Calculated properties

Crystal & Space group & System & Theory & Calculated band gap [eV] & measured \\
\hline
SiFe$_{2}$Al & No. 225 & - & PBEsol & 0.00 & - \\
Y$_{8}$O$_{8}$STe$_{3}$ & No. 123 & P = 8 GPa & PBE & 1.18 & - \\
HfNbTi$_{2}$O$_{8}$ & No. 47 & - & PBEsol & 0.00 & - \\
TiSiO$_{4}$ & No. 216 & constrained to the GeSiO$_{4}$ lattice & r2SCAN & 5.13 & - \\
Sn$_{2}$BiTaO$_{6}$ & No. 87 & - & PBEsol & 1.09 & - \\
SiO$_{2}$ & No. 152 & biaxial ε$_{∥}$ = +2.4%, (0001) plane & HSE06+D4 & 7.69 & unstrained SiO2 (hexagonal, P3121): band gap 8.9 eV (direct) \\
HfTiO4 & I-4m2 & - & rSCAN & 2.54 & HfTiO4 (orthorhombic, Pbcn): optical gap 3.42 eV (film, as deposited, indirect allowed transition, XPS Hf:Ti 0.48:0.52, optical absorption) \\
Sn$_{8}$Se$_{7}$Te & No. 12 & - & rev-vdW-DF2 & 0.00 & - \\
Si$_{7}$Ge & No. 8 & - & HSE06@PBE & 0.92 & - \\
HfGeSiO$_{6}$ & No. 3 & - & HSE06@PBE & 6.14 & - \\
GeBi$_{4}$Te$_{7}$ & No. 164 & - & HSE06@PBE & 0.68 & band gap 0.21 eV (powder, temperature dependence of resistivity in the intrinsic region) \\
InAl$_{2}$N$_{3}$ & No. 36 & +1.5% strain applied along the [001] axis & PBEsol+D3 & 1.53 & - \\
Ga3AlN4 & Cm & Cm order with 33% unlike pairs & PBE0@PBE & 3.95 & Al0.25Ga0.75N (alloy, amorphous): optical gap 4.1 eV (film, from transmission cutoff near 300 nm, UV-visible transmission) \\
BAs & No. 194 & - & GFN1-xTB (tight binding) & 0.00 & BAs (zincblende, F-43m): band gap 1.82 eV \\
Ni$_{3}$Fe & No. 59 & - & PBEsol & 0.00 & - \\
MgCdCl4 & - & sheet & HSE06@PBE & 5.74 & - \\